DFT results

rhombohedral NaNdO$_{2}$ (R$\bar{3}$m), under 9 GPa pressure by DFT (PBEsol) → net spin moment 0.75 Bohr magnetons per atom
hexagonal ruthenium monoboride (P$\bar{6}$m2) by PBEsol+SOC → electronic density of states near the Fermi level (within about 0.2 eV) 0.283 states/eV per atom
monoclinic KLiZnO$_{2}$ (C2/m), +3.6% [001] uniaxial strain by HSE06 hybrid DFT → calculated bandgap energy 3.86 eV
triclinic C$_{4}$H$_{20}$B$_{4}$Cl$_{2}$N$_{2}$O$_{6}$ (P$\bar{1}$), under 1 GPa pressure by r2SCAN+D4 → V/N 8.7 Å3/atom
Sr2Ni4Si3 (I-4m2), on the lattice of Sr2Pt4Si3 by DFT-LDA (remark: doubtful) → electronic density of states near the Fermi level (within about 0.2 eV) 0.872 states/eV per atom
Mn3Al2Si (Cmmm) by DFT (PBEsol) → K$_{0}$ 164 GPa
triclinic C$_{5}$H$_{9}$I$_{4}$Hg$_{2}$NO$_{2}$ (P1) by rVV10 → K$_{0}$ 12 GPa
NaHg2GaS4 (I-42m), +2.25% biaxial strain in the (001) plane by DFT-LDA → hole effective mass (harmonic mean over directions) 0.297 m₀
rhombohedral CaGa$_{2}$GeO$_{6}$ (R$\bar{3}$) by SCAN → calculated lowest direct bandgap 4.391 eV
tetragonal Nb$_{2}$WAl (P4/mmm) by PBEsol+DMFT → maximum PM-phase persistent d-shell moment 0.104 μB, largest instantaneous d-electron local moment 1.733 μB, quasiparticle mass enhancement 1.086
monoclinic SbI$_{2}$ (C2/m) by rev-vdW-DF2 → volumetric mass density 5.292 g/cm³, average nearest-neighbor distance 3.049 Å, cell parameter a 14.83 Å, b-axis lattice constant 4.262 Å, unit-cell parameter c 10.41 Å, lattice parameter β (conventional cell) 134.2 degrees
monoclinic NbMo$_{3}$ (P2$_{1}$/m) by r2SCAN meta-GGA → electronic density of states near the Fermi level (within about 0.2 eV) 0.647 states/eV per atom
Sc2Pt8P (P4/mmm) by DFT (PBEsol) → V/N 15.3 Å3/atom
trigonal Fe$_{3}$Co$_{4}$Si$_{2}$ (P$\bar{3}$m1) by SevenNet-l3i5 (machine-learned potential) → frequency of the lowest Γ-point optical mode (negative values denote imaginary frequencies) 83.66 cm⁻¹
tetragonal Mg$_{2}$HfZrIr$_{2}$Ga$_{2}$ (P$\bar{4}$m2) by r2SCAN meta-GGA → electronic density of states near the Fermi level (within about 0.2 eV) 0.388 states/eV per atom
trigonal TaWMo$_{2}$S$_{8}$ (P3m1) by HSE06+D3(BJ) → V/N 17.1 Å3/atom
Ti2Au2AlTl (P-4m2) by PET-OMat-S (machine-learned potential) → G$_{VRH}$ 44.14 GPa, E$_{VRH}$ 115.9 GPa, C$_{11}$ 167.5 GPa, C$_{12}$ 58.71 GPa, C$_{13}$ 81.67 GPa, C$_{33}$ 146.8 GPa
monoclinic AgCdSbSe$_{2}$ (P2$_{1}$/m) by DFT (PBEsol) → V/N 23.7 Å3/atom
triclinic C$_{26}$H$_{26}$Br$_{2}$N$_{2}$O$_{3}$ (P$\bar{1}$) by rVV10 → V/N 10.2 Å3/atom
tetragonal Co$_{4}$AlB (I422), magnetic moments in a 120° spiral by DFT (PBEsol) → average nearest-neighbor distance 2.230 Å
tetragonal Fe$_{2}$Ni$_{9}$Pb (P4/mmm) by r2SCAN meta-GGA → net spin moment 0.96 Bohr magnetons per atom
rhombohedral MgCd$_{6}$S$_{7}$ (R3m), biaxial ε$_{∥}$ = +1.5%, (0001) plane by r2SCAN meta-GGA → hole effective mass (harmonic mean over directions) 0.458 m₀, strain energy 3.027 meV per atom, mean in-plane stress (negative in compression) 1.425 GPa
rhombohedral WRu$_{4}$NiAl$_{2}$ (R$\bar{3}$m) by r2SCAN meta-GGA → V/N 13.4 Å3/atom
cubic InMn$_{4}$NiSe$_{8}$ (F$\bar{4}$3m) by DFT-LDA → calculated bandgap energy 0.00 eV
Ru2Nb2C3 (C2/m), +2% biaxial strain in the (010) plane, other dimensions held by r2SCAN meta-GGA → electronic density of states near the Fermi level (within about 0.2 eV) 0.382 states/eV per atom, strain energy 14.01 meV per atom, mean in-plane stress (negative in compression) 9.069 GPa
rhombohedral lanthanum aluminum oxide, +3% [0001]/[11$\bar{2}$0] shear strain by HSE06+BSE → 589 nm reflectivity 13.42 %, optical constant n at 589 nm 2.156 [experimental value: unstrained LaAlO3 (R-3c): refractive index = 2 (at 1240 nm, spectroscopic ellipsometry)]
trigonal MnN$_{2}$S$_{2}$ (P$\bar{3}$m1) by RPA@r2SCAN → E$_{f}$ -0.48 eV per atom
orthorhombic La$_{2}$Pt$_{3}$Pd$_{4}$ (Fmmm) by DFT (PBEsol) → V/N 18.4 Å3/atom
trigonal BaMoAsO$_{6}$ (P$\bar{3}$1m) by PBEsol+DMFT → maximum PM-phase persistent d-shell moment 0.577 μB, largest instantaneous d-electron local moment 1.646 μB, quasiparticle mass enhancement 1.558
cubic Ba$_{4}$Pt (Pm$\bar{3}$m) by DFT (PBEsol) → electronic density of states near the Fermi level (within about 0.2 eV) 0.760 states/eV per atom, G$_{VRH}$ 11.31 GPa, E$_{VRH}$ 28.49 GPa, C$_{11}$ 37.75 GPa, C$_{12}$ 10.77 GPa, C$_{44}$ 10.05 GPa
cubic Mn$_{2}$CoGe (F$\bar{4}$3m), under 8 GPa pressure by r2SCAN meta-GGA (remark: doubtful) → V/N 11.5 Å3/atom
Mg2V3O8 (C2/m) by WC → electronic density of states near the Fermi level (within about 0.4 eV) 0.306 states/eV per atom, spin polarization near the Fermi level 52.77 %, max. atomic spin moment m$_{s}$ 0.880 μB